With vdW-DF-C09, we obtain for Ga2InSbAs2 in P3m1 a volume per atom of 27 Å3/atom.
Calculations on BaAg2ZrTe4 in Cmm2 (+1% uniaxial strain along [010]) with PBE yield a volume per atom of 36 Å3/atom.
Calculations on Tl5Bi3 in I4/mcm (-0.75% uniaxial deformation along [100]) with CHGNet 0.3.0 (machine-learned potential) yield a volume per atom of 34 Å3/atom.
In the lab, BP (F-43m) shows a volume of 11.77 Å³/atom (diffraction). Calculations on zinc-blende BP in F-43m with GFN1-xTB (tight binding) yield a volume per atom of 12 Å3/atom.
Calculations on HfAlC2 in R-3m with r2SCAN yield a volume per atom of 11 Å3/atom.
When ScAlO3 (Pnma) is measured, the volume is 9.30 Å³/atom (diffraction). Calculations on ScAlO3 in I4/mcm with PBE yield a volume per atom of 10 Å3/atom.
In experiments on InAs (F-43m), the volume is 27.79 Å³/atom (diffraction). Calculations on rock-salt InAs in Fm-3m with PBE yield a volume per atom of 24 Å3/atom.
Calculations on ZrTa8AlC6 in P-6m2 (ε_biax = -1.6% in the (0001) plane) with PBEsol yield a volume per atom of 13 Å3/atom.
When ZrO2 (P42/nmc) is measured, the volume is 11.16 Å³/atom (diffraction). With PBE, we obtain for ZrO2 in P42/nmc a volume per atom of 12 Å3/atom.
With PBEsol, we obtain for MoRu3 in Imm2 (+1.5% uniaxial strain along [001]) a volume per atom of 14 Å3/atom.
With AM05, we obtain for BaCaTi2O6 in P4/mmm a volume per atom of 12 Å3/atom.
With PET-MAD-S 1.6 (machine-learned potential), we obtain for Si4C in Imma a volume per atom of 16 Å3/atom.
Calculations on Fe2PI in P-6m2 with PBE yield a volume per atom of 17 Å3/atom.
Calculations on Cs4SeS4 in P-43m (ε_biax = +3% in the (111) plane) with PBEsol+D3(BJ) yield a volume per atom of 36 Å3/atom.
Calculations on MoSSe in P-6m2 (-1.6% biaxial strain in the (0001) plane) with PBE+D3(BJ) yield a volume per atom of 18 Å3/atom.
Calculations on NaBiSn2O6 in P4mm with PBE yield a volume per atom of 15 Å3/atom.
Calculations on MgZnTe2 in P3m1 (ε_biax = +4.5% in the (11-20) plane) with PBEsol yield a volume per atom of 32 Å3/atom.
Calculations on Ga2AlN3 in Immm (-0.5% uniaxial deformation along [001]) with PBEsol yield a volume per atom of 9 Å3/atom.
Calculations on GeSb2Se2Te2 in Imm2 with r2SCAN yield a volume per atom of 30 Å3/atom.
With PET-OMat-S (machine-learned potential), we obtain for InGaN2 in P3m1 a volume per atom of 14 Å3/atom.
With PBE, we obtain for Ag2NiSn in Pm a volume per atom of 17 Å3/atom.
When Lu2O3 (I213) is measured, the volume is 13.94 Å³/atom (diffraction). With PBEsol, we obtain for hexagonal Lu2O3 a volume per atom of 13 Å3/atom.
Experimentally, HgTe (F-43m) has a volume of 33.70 Å³/atom (diffraction). Calculations on zinc-blende HgTe with PET-MAD-S 1.6 (machine-learned potential) yield a volume per atom of 36 Å3/atom.
Calculations on YSc2AlN4 in P2/m with PET-OMAD-S (machine-learned potential) yield a volume per atom of 11 Å3/atom.